Simulation summary

Ba15LaCu8O24 (space group C2) by r2SCAN+U -> incompressibility 90 GPa
AuAg7Pd4 (space group P1) by r2SCAN+rVV10 -> incompressibility 143 GPa
Al3Hf3C5 (space group P6_3/mmc) by GGA-PBEsol -> incompressibility 211 GPa
Nb2TiC (space group C2/m) by r²SCAN -> incompressibility 170 GPa
Nd2TeSe (space group R3m) by r2SCAN+rVV10 -> incompressibility 72 GPa
Al31Ge16AsTe16 (space group P2) by r²SCAN -> incompressibility 55 GPa
K2HoMoO8P (space group Ibca) by r²SCAN -> incompressibility 60 GPa
Mn31InN32 (space group I4/mmm) by r²SCAN -> incompressibility 202 GPa
Co3CsO6 (space group Cmcm) by r²SCAN -> incompressibility 73 GPa
Au2Ca5Sb (space group I4/mcm) by r2SCAN+rVV10 -> incompressibility 41 GPa
CaNdTe2 (space group P4/nmm) by r2SCAN+rVV10 -> incompressibility 52 GPa
Ca2CdP2 (space group Cmc21) by r²SCAN -> incompressibility 53 GPa
Cd2Ag3Ba (space group Cmmm) by r²SCAN -> incompressibility 55 GPa
Ni7Si (space group Fm-3m) by r²SCAN -> incompressibility 227 GPa
CdAg4Ge2S7 (space group Cc) by r²SCAN -> incompressibility 53 GPa
Ga2Ca3O6 (space group I4/mmm) by r²SCAN -> incompressibility 140 GPa
W7Zr24FeN48 (space group Cm) by r²SCAN -> incompressibility 188 GPa
Sn16Zn8Cd7IrSb32 (space group P-4) by r2SCAN+rVV10 -> incompressibility 48 GPa
MgRbCl3 (space group P6_3/mmc) by r2SCAN+rVV10 -> incompressibility 29 GPa
AlC3NS2Cl5 (space group P-1) by r2SCAN+rVV10 -> incompressibility 14 GPa
zircon-type VGdO4 by r2SCAN+U -> incompressibility 134 GPa; vs measured: bulk modulus 114.6 GPa (powder, ultrasonic measurements)
PtPd3S4 (space group P4_2/m) by r²SCAN -> incompressibility 133 GPa
perovskite YTiO3 (space group Pnma) by r2SCAN+U -> incompressibility 188 GPa; vs measured: bulk modulus 163 GPa (orthorhombic perovskite (GdFeO3 type), 295 K, synchrotron powder XRD in diamond-anvil cell)
Sc4HfN4 (space group R-3m) by r2SCAN+rVV10 -> incompressibility 168 GPa
BaGeSi3O9 (space group P-6c2) by r²SCAN -> incompressibility 136 GPa
Sc2MgO (space group R-3m) by r2SCAN+rVV10 -> incompressibility 83 GPa
Ga3Zn2Y2 (space group Cmcm) by r²SCAN -> incompressibility 84 GPa
ScRhAl5 (space group P4/mmm) by r²SCAN -> incompressibility 110 GPa
Zr2Hf3Ge3 (space group P6_3/mcm) by r²SCAN -> incompressibility 136 GPa
Mg26SiSe27 (space group Fm-3m) by r²SCAN -> incompressibility 66 GPa
BiCa2F2 (space group I4/mmm) by r²SCAN -> incompressibility 55 GPa
RuMn3 (space group Cmcm) by r²SCAN -> incompressibility 126 GPa